CHGNet 0.3.0 (machine-learned potential) predicts that WAlO4 (I41/a, No. 88) has a cell volume per atom of 10.7 A^3/atom. In the lab, WAlO4 (C2/m) shows a volume of 9.78 Å³/atom (diffraction).
PBEsol gives Vac_Hf[0] in BaHfAs2 (P63/mmc, No. 194) (32-site supercell) an electronic density of states near the Fermi level (within about 0.4 eV) of 0.362 states/eV per atom.